We ran vdW-DF-cx on AsGa (uniaxial strain ∥ [111]: +2%, transverse dimensions constant) and found that its strain-induced change in total energy is 3.923 meV atom⁻¹ and its longitudinal stress in uniaxial tension (+) or compression (−) is 2.514 GPa.
We ran PBE+D3(BJ) on HfS3TeW (P3m1, trigonal) and found that its mean density of states in a window of roughly ±0.2 eV centred on EF is 0.390 states/eV per atom.
When niningerite (MgS) (uniaxial strain ∥ [001]: -1.5%, transverse dimensions constant) is calculated with PBEsol, the static dielectric constant is 14.0. When unstrained MgS (rock salt, Fm-3m) is measured, the static permittivity is 11.
When O6Pb2TaZr (P4/mmm, tetragonal) is calculated with PBE, the mean density of states in a window of roughly ±0.2 eV centred on EF is 0.331 states/eV per atom.
We ran PBEsol on ordered Hf0.25Zr0.75O2 (P-4m2, tetragonal) and found that its calculated band gap is 4.04 eV.
When rock-salt SiC (Fm-3m) (+3.6% uniaxial strain along [111], other dimensions held) is calculated with GFN1-xTB (tight binding) (remark: without LO-TO splitting), the highest optical phonon frequency at Γ is 246 1/cm. In experiments on unstrained SiC (3-layer polytype, F-43m), the highest zone-centre phonon is 795 cm⁻¹ (Raman).
When F2GeN2Si (Cmmm, orthorhombic) (at p = 6 GPa) is calculated with GW (G0W0 from PBE), the calculated direct band gap is 3.157 eV.
We ran PBEsol+D3 on delafossite CuInO2 (R-3m, rhombohedral) ((11-20) in-plane biaxial strain of +0.8%) and found that its softest optical mode frequency at q = 0 (negative if unstable) is 112.8 1/cm.
When CSi9 (Cm) (-2.4% uniaxial strain along [001]) is calculated with r2SCAN (remark: doubtful: the gap is so narrow that the bands may be crossed or inverted), the calculated band gap is 0.03 eV.
When ordered Ga0.5Al0.5As (P3m1, trigonal) is calculated with LDA, the calculated band gap is 0.63 eV.
We ran PBEsol on MnNiSSe (Pmc21, orthorhombic) (+0.5% [100] uniaxial strain) and found that its mean atomic volume is 17.0 Å3/atom.
We ran SevenNet-l3i5 (machine-learned potential) on an atomically thin sheet of HfS2Se2Sn (-1.6% in-plane biaxial strain) and found that its strain-induced change in total energy is 4.731 meV atom⁻¹ and its avg. in-plane σ2D (tension > 0) is -1.212 N/m.
We ran PBEsol on H6Na2Pt (Fm-3m, cubic) and found that its unit-cell edge length a is 7.236 Å, its density ρ is 4.332 g cm⁻³, its mean NN distance is 1.848 Å, its shortest H–neighbor distance in the first coordination shell is 1.644 Å and its longest H–X distance (X = first-shell neighbor) is 1.644 Å. As measured, it has a = 7.34 Å.
We ran PW91 on AsNbPTa (Imm2, orthorhombic) (+1% [100] uniaxial strain) (remark: doubtful) and found that its mean density of states in a window of roughly ±0.2 eV centred on EF is 0.152 states/eV per atom.
When Ta5B2Si (I4/mcm) (on the lattice of V5B2Si) is calculated with WC, the mean density of states in a window of roughly ±0.4 eV centred on EF is 0.347 states/eV per atom.
We ran PBEsol on GeO6PbSr2 (P4/mmm, tetragonal) (lattice fixed to that of Sr2PbSnO6) and found that its mean NN distance is 2.143 Å and its average nearest-neighbor distance at the 6-coordinate Ge site is 1.997 Å.
When SiSn (Fm-3m) is calculated with MS2 (remark: doubtful: it includes the strain energy of another functional's geometry), the total energy with respect to the P3m1 structure is 250.5 meV atom⁻¹.
When Ga3InN6Sc2 (Pm, monoclinic) ((001) in-plane biaxial strain of +2%) is calculated with PBEsol, the longest Ga–X distance (X = first-shell neighbor) is 2.318 Å and the lattice strain perpendicular to the (001) planes is -0.884 %.
We ran LDA on an atomically thin sheet of GaIn2Sb3Te9 (remark: doubtful) and found that its conduction band minimum below the vacuum level is 4.64 eV.
We ran PBEsol on ordered Li0.5Na1.5O (R-3m, rhombohedral) and found that its softest optical mode frequency at q = 0 (negative if unstable) is -82.29 1/cm.
When zinc-blende HgSe (F-43m, cubic) is calculated with PBE+D3(BJ), the mean atomic volume is 29.4 Å3/atom. Experimentally, it has a volume of 28.15 Å³/atom (diffraction).
When ZnSe (P3m1) (on the lattice of ZnS) is calculated with GLLB-SC, the calculated direct band gap is 3.135 eV. Experiment gives unstrained ZnSe (zincblende, F-43m) a band gap of 2.82 eV (direct).
When CrS2 (Fd-3m) is calculated with PBEsol, the mean density of states in a window of roughly ±0.4 eV centred on EF is 0.680 states/eV per atom, the near-EF spin polarization is 76.91 % and the largest local spin magnetic moment μ_spin is 2.225 Bohr magnetons.
When GeO8Si2Sn (Pm, monoclinic) ((001) in-plane biaxial strain of +2%) is calculated with rigid-ion Morse (force field), the mean atomic volume is 9.7 Å3/atom.
We ran PBE+D3(BJ) on HfSSe3V (P3m1, trigonal) (moments aligned ferromagnetically) and found that its net magnetization is 0.17 μB/atom.
We ran LDA on B4La (P4/mbm, tetragonal) and found that its mean density of states in a window of roughly ±0.4 eV centred on EF is 0.143 states/eV per atom.
We ran optB88-vdW on HfO6Pb2Ti (P4/mmm, tetragonal) and found that its calculated direct band gap is 1.709 eV.
We ran PBE on MgPd2Ti (P4/mmm, tetragonal) (lattice fixed to that of TiPd2Zn) (remark: doubtful: the k-mesh, or the interpolation on it, may be too coarse) and found that its mean density of states in a window of roughly ±0.2 eV centred on EF is 0.923 states/eV per atom and its Fermi velocity averaged over the Fermi surface is 2.890 10⁵ m/s.
We ran r2SCAN on KO6ScTi2 (Amm2, orthorhombic) and found that its mean atomic volume is 11.8 Å3/atom.
We ran r2SCAN on Co3P2Sc (P6/mmm, hexagonal) and found that its net magnetization is 0.04 μB/atom.
When BiGa6Sb5 (P-4m2, tetragonal) is calculated with PET-OMAD-S (machine-learned potential), the G_Hill is 24.23 GPa, the polycrystalline Young's modulus (Hill) is 61.98 GPa, the C11 is 83.62 GPa, the C12 is 20.26 GPa, the C13 is 36.17 GPa and the C33 is 68.15 GPa.
When TlBiS2 (R-3m) (-0.75% biaxial strain in the (0001) plane) is calculated with WC, the strain-induced change in total energy is 0.748 meV atom⁻¹ and the average in-plane stress (σxx + σyy)/2 (tensile > 0) is -0.573 GPa.